{"compound": "fcc Ar", "experiment": "band gap 14.2 eV (exciton series limit in absorption and reflection)", "method": "LDA", "theoretical E_gap [eV]": 8.11}
{"compound": "ZnGeF6", "space_group": "P-31c", "method": "HSE06", "theoretical E_gap [eV]": 6.98}
{"compound": "Ni3Sn4", "space_group": "C2/m", "system": "-2.4% uniaxial strain along [100]", "experiment": "unstrained Ni3Sn4 (C2/m): band gap 0 eV (metallic, no gap)", "method": "HSEsol", "theoretical E_gap [eV]": 0.00}
{"compound": "LaZn₄Ga₂", "space_group": "No. 65", "system": "at p = 5 GPa", "method": "PBEsol", "theoretical E_gap [eV]": 0.00}
{"compound": "A15 V₃Rh", "experiment": "band gap 0 eV (A15, a metal, no gap)", "method": "SCAN", "theoretical E_gap [eV]": 0.00}
{"compound": "Ti4TaAl5", "space_group": "P4/mmm", "system": "+1.6% biaxial strain in the (001) plane, other dimensions held", "method": "SCAN+rVV10", "theoretical E_gap [eV]": 0.00}
{"compound": "Sr₄PdCuZn₂", "space_group": "No. 189", "method": "HSE06", "theoretical E_gap [eV]": 0.00}
{"compound": "2H-YCuO₂", "space_group": "No. 194", "system": "biaxial ε_∥ = -4.5%, (0001) plane", "experiment": "unstrained YCuO2 (phase not stated): optical gap 3.5 eV", "method": "HSE06", "theoretical E_gap [eV]": 4.01}
{"compound": "CsRbBr2I4", "space_group": "R-3m", "method": "optB88-vdW", "theoretical E_gap [eV]": 1.64}
{"compound": "Sn₂SBr₂", "space_group": "No. 166", "method": "GW (G₀W₀@HSE06)", "theoretical E_gap [eV]": 1.51}
{"compound": "Eu₂HgSeTe₂", "space_group": "No. 139", "method": "optB88-vdW+U", "theoretical E_gap [eV]": 0.00}
{"compound": "CTe₂", "space_group": "No. 136", "system": "at p = 8 GPa", "method": "MN12-SX", "theoretical E_gap [eV]": 0.00}
{"compound": "Nb₂Re₂S₅Te₃", "space_group": "No. 156", "system": "biaxial ε_∥ = +2%, (0001) plane", "method": "HSE06+D3(BJ)", "theoretical E_gap [eV]": 0.00}
{"compound": "B2 RuAl", "system": "biaxial ε_∥ = +0.8%, (110) plane", "experiment": "unstrained RuAl (Pm-3m): band gap 0 eV (metallic, no gap)", "method": "HISS+SOC", "theoretical E_gap [eV]": 0.00}
{"compound": "SrBi₂O₄", "space_group": "No. 12", "system": "biaxial ε_∥ = -1%, (100) plane", "method": "HSE06+D3", "theoretical E_gap [eV]": 3.97}
{"compound": "WCo4Cu", "space_group": "F-43m", "method": "TM", "theoretical E_gap [eV]": 0.00}
{"compound": "ordered Zr₀.₇₅Ti₀.₂₅O₂", "space_group": "No. 215", "method": "DD-r2SCANH", "theoretical E_gap [eV]": 5.58}
{"compound": "Cs₂YbBrCl₃", "space_group": "No. 12", "method": "mTASK", "remark": "4f levels left out", "theoretical E_gap [eV]": 8.21}
{"compound": "Pt₂In", "space_group": "No. 194", "system": "biaxial ε_∥ = +1%, (0001) plane", "method": "r2SCAN", "theoretical E_gap [eV]": 0.00}
{"compound": "TiVCo₄", "space_group": "No. 216", "method": "r2SCAN-L", "theoretical E_gap [eV]": 0.00}
{"compound": "SO₂", "space_group": "No. 41", "system": "at p = 0.5 GPa", "method": "TM", "theoretical E_gap [eV]": 2.89}
{"compound": "YSc5SiSe3S2", "space_group": "Cm", "method": "PBEsol", "theoretical E_gap [eV]": 0.00}
{"compound": "Rh₃Pt₂Ni", "space_group": "No. 156", "method": "PBEsol+DMFT", "remark": "not the ground state", "theoretical E_gap [eV]": 0.00}
{"compound": "Mo₂ReS₄Se₂", "space_group": "No. 8", "system": "at p = 1 GPa", "method": "rev-vdW-DF2", "theoretical E_gap [eV]": 0.00}